Computed values

formula & space group & system & method & remark & calculated band gap [eV] & experimental value \\
\hline
Y2C & - & slab model of the (10-11) surface, about 9 Å thick, with Sc for the outermost Y & PBEsol & - & 0.00 & - \\
SnGeO3 & P2_1/c & 2D sheet, 2 layers & HSEsol+SOC & - & 3.05 & - \\
Sc4ZrRh5 & P4/mmm & - & HSE06 & - & 0.00 & - \\
Mn3Fe2Co & - & slab model of the (010) surface, about 8 Å thick (on the ordered crystal's own axes) & r²SCAN & doubtful & 0.00 & - \\
CdSn4Te5 & I4/mmm & (100) surface, 8.8 Å film & r²SCAN & - & 0.67 & - \\
Hf3Zr3Ga2O2 & Cm & - & HSEsol+SOC & - & 0.00 & - \\
AgAlO2 & P6_3/mmc & (10-10) surface, 12.5 Å film & HISS & - & 3.22 & bulk AgAlO2 (orthorhombic β, Pna21): band gap = 2.95 eV \\
PdF4 & Cmce & 2D sheet, 1 layer & MS1 & - & 0.00 & - \\
Hf2GaN & R3m & (11-20) surface, 7.9 Å film & HSE06 & - & 0.00 & - \\
InGaAl3As5 & Cm & (010) surface, 4.1 Å film & PBEsol & - & 1.72 & - \\
Zr4Zn3Al & P4/mmm & - & HSE06 & - & 0.00 & - \\
Ti4BiN2S & P-6m2 & - & PBEsol & - & 0.00 & - \\
Cd3ZnS3Te & Cm & (010) surface, 6.2 Å film & HSE06 & - & 2.84 & - \\
Sr2Cu & I4/mmm & - & HISS & - & 0.00 & - \\
TaNbVW & F-43m & - & HISS+SOC & - & 0.00 & - \\
Na2O & P-3m1 & - & WC & - & 0.50 & - \\
Pt2Au3 & R-3m & (10-11) surface, 7.3 Å film & r²SCAN & - & 0.00 & - \\
Mn2Sn3O8 & C2/m & - & r²SCAN & - & 0.49 & - \\
V & Fd-3m & (001) surface, 4.6 Å film & TM & - & 0.00 & bulk V (Im-3m): band gap = 0 eV (a metal, no gap) \\
Cu2TlAlS4 & I-4 & - & r2SCAN+D3(BJ) & - & 0.39 & - \\
GeSiS3 & P2_1/c & 2D sheet, 1 layer & HSE06 & - & 3.33 & - \\
BiAs3Se3O4 & Amm2 & - & HSE06 & - & 0.62 & - \\
WB4 & P6_3/mmc & - & r²SCAN & - & 0.00 & - \\
AlGaGeO5 & Cmc2_1 & - & PBEsol & - & 3.40 & - \\
BiInSe3 & Pnma & - & PBEsol & - & 1.01 & BiInSe3 (alloy, R-3m): band gap = 0.85 eV (film, optical) \\
Cs2CoSe2F & P-3m1 & - & r2SCAN+rVV10 & - & 1.17 & - \\
MoRuNi & P2_1/m & (010) surface, 4.2 Å film & HSE06 & - & 0.00 & - \\
ZrCuSn & Pnma & - & LDA & - & 0.00 & - \\
Zr2MoGe2 & P4/mbm & (101) surface, 9.9 Å film & r²SCAN & - & 0.00 & - \\
Li6Ac2As3P & Cm & - & r2SCAN+D3(BJ)-ATM & - & 0.96 & - \\
chalcopyrite-type BeSiP2 & - & - & r2SCAN0 & - & 2.66 & - \\
Y3Ni2AuIn3 & P-62m & - & PBEsol & - & 0.00 & - \\